Crystal & Symmetry & System & Theory & Remark & Result & lab value \\
\hline
La2Rh & R-3m & (11-20) surface, 6.4 Å film & r2SCAN+SOC & doubtful: it includes the strain energy of another functional's geometry & surface energy per unit area 0.93 J m-2 & - \\
Cu$_2$ZnSnO$_4$ & C2/m & - & r²SCAN & - & unit cell dimension a 11.70 Å; unit-cell edge length b 3.159 Å; c 5.459 Å & - \\
6H-SiC & P63mc & Mo substituting for Si (site 1 of 3), 4.17% Mo & HSE & doubtful & calculated largest energy gap near the Fermi level 0.931 eV & undoped SiC (6H, P63mc): band gap = 3.0 eV (UV-Vis-NIR transmission) \\
Cs2CaCd2S4 & C2/m & neutral Cd vacancy, 36-atom cell & r2SCAN+rVV10 & doubtful: the moment doesn't fit the electron count, so bands are partly filled on this k-mesh & total magnetic moment per cell 1.435 μ_B; max. atomic spin moment m$_s$ 0.674 μ_B & - \\
RbScGaF$_7$ & Amm2 & - & r²SCAN & - & mass per unit volume 4.106 g cm⁻³; avg. NN distance r$_{NN}$ 2.077 Å; unit cell dimension a 3.978 Å; unit-cell edge length b 6.360 Å; c 10.65 Å; average distance from Sc to its 7 nearest neighbors 2.069 Å & - \\
orthorhombic BeSiN2 & Pna21 & (100) surface, 10.0 Å film & HSE & - & avg. NN distance r$_{NN}$ 1.676 Å; height difference between the highest and lowest nuclei in the film 8.204 Å; minimum nearest-neighbour distance 1.558 Å & - \\
KNa2Sb & Fm-3m & (110) surface, 5.4 Å film & HSE & - & electron affinity 1.98 eV & KNa2Sb (cubic, Fm-3m): electron affinity = 1 eV (p-type) \\
NbPo$_2$H & R3m & 2D slab, 2 ML & HISS & - & ionization energy 4.72 eV & - \\
HfRhP & P31m & neutral P-site vacancy (V$_{\mathrm{P}}$) (next to 6 Hf and 3 Rh), supercell of 27 atoms & r²SCAN & - & density of states within about 0.4 eV of the Fermi energy 0.515 states/eV per atom & - \\
Au4Si & C2221 & (110) surface, 14.0 Å film & mBEEF & - & work function φ 5.19 eV & - \\
Sc$_3$SeS$_2$ & Immm & (001) slab, slab thickness = 11.1 Å & r²SCAN & - & work function φ 2.84 eV & - \\
Hf7ZrSi8 & Cm & - & GGA-PBEsol & - & E$_f$ -0.92 eV/atom & - \\
Sb$_2$Te$_3$ & Fdd2 & - & HSE & - & calculated largest energy gap near the Fermi level 0.469 eV; calculated gap between the highest occupied and lowest unoccupied levels 0.469 eV & Sb2Te3 (R-3m): band gap = 0.28 eV \\
LuPtP & P$\bar{6}$m2 & - & r²SCAN & - & density of states within about 0.2 eV of the Fermi energy 0.329 states/eV per atom; mean Fermi velocity ⟨v$_F$⟩ 6.369 10⁵ m/s & - \\
Mg$_2$VNi$_9$ & P4/mmm & Ti dopant on a vanadium site (Ti$_{\mathrm{V}}$), 1 of 4 replaced & r²SCAN & - & unit cell dimension a 3.576 Å; c 10.74 Å; average distance from the impurity site to the 12 nearest atoms 2.512 Å; relative change in volume per atom 0.441 % & - \\
Pd5Pt3Zn3 & Cm & - & PET-OMAD-S (machine-learned potential) & - & atomic volume 14.3 Å³ per atom & - \\
ScPdAu$_4$ & C2/m & (010) slab, slab thickness = 12.9 Å & r²SCAN & - & work function φ 4.79 eV & - \\
NbP2 & C2/m & (010) surface, 4.9 Å film & vdW-DF3-opt2 & - & work function φ 4.64 eV & - \\
YbCuAl$_2$ & C2/m & neutral Al antisite on the Yb site (Al$_{\mathrm{Yb}}$) (20-fold site), 36-atom supercell, elemental reference states & GGA-PBEsol & - & energy of formation 2.17 eV & - \\
Ta$_2$IrAl$_3$ & P6$_3$/mmc & neutral Ir antisite on the Al site (Ir$_{\mathrm{Al}}$), supercell of 36 atoms & r²SCAN & - & mean outward displacement of first-shell atoms from the defect site -0.008 Å; largest host-atom relaxation distance 0.079 Å & - \\
1T-HfTe$_2$ & P$\bar{3}$m1 & Y dopant on a Hf site (Y$_{\mathrm{Hf}}$), 1 of 9 replaced & HSE & doubtful: it includes the strain energy of another functional's geometry & substitution energy E$_{sub}$ -0.84 eV & - \\
CdIn$_2$Se$_4$ & I4$_1$/amd & Pb dopant on an In site (Pb$_{\mathrm{In}}$), 1 of 8 replaced & r²SCAN & - & unit cell dimension a 8.119 Å; c 11.54 Å; average distance from the impurity site to the 6 nearest atoms 2.906 Å; relative change in volume per atom 1.568 % & - \\
HfMn$_4$As$_2$ & P4$_2$/mnm & (001) slab, slab thickness = 9.4 Å & HSE & doubtful & work function φ 4.18 eV & - \\
CsPSSe$_2$ & Immm & - & GGA-PBEsol & - & K$_0$ 8 GPa & - \\
Ga2S2Te & Cc & - & GGA-PBEsol & - & E$_f$ -0.52 eV/atom & - \\
MgNiPd3Ag4 & Imm2 & - & r²SCAN & - & calculated band gap E$_g$ 0.00 eV & - \\
CoSb2-type RhP$_2$ & - & (100) slab, slab thickness = 5.3 Å & rSCAN & - & work function φ 5.17 eV & - \\
Sr$_4$SnSiO$_8$ & F222 & - & MACE-MPA-0 (machine-learned potential) & - & Hill shear modulus 30.33 GPa; Young's modulus E in the Hill approximation 80.64 GPa; max. Γ phonon freq. (computed cell) 833.5 cm⁻¹; energy relative to the composition-weighted average of Sr$_2$SiO$_4$ and Sr$_2$SnO$_4$ in their Fddd forms 16.50 meV/atom; ν$_H$ 0.329; longitudinal sound velocity v$_l$ (polycrystalline) 5.227 km s⁻¹ & - \\
SrY$_2$F$_8$ & P4/mmm & Cl dopant on a F site (Cl$_{\mathrm{F}}$), 1 of 24 replaced & DFT-LDA & doubtful: it includes the strain energy of another functional's geometry & substitution energy E$_{sub}$ 2.59 eV & - \\
Ni$_2$AuAgSn$_4$ & C2/m & (010) slab, slab thickness = 8.2 Å & BEEF-vdW & - & work function φ 4.68 eV & - \\
HfNiSiGe & Pm & - & r²SCAN & - & atomic volume 14.9 Å³ per atom & - \\
BaCa$_2$Au$_2$ & I4/mmm & Ga dopant on an Au site (Ga$_{\mathrm{Au}}$), 1 of 10 replaced & HSE03 & - & density of states within about 0.4 eV of the Fermi energy 0.669 states/eV per atom & - \\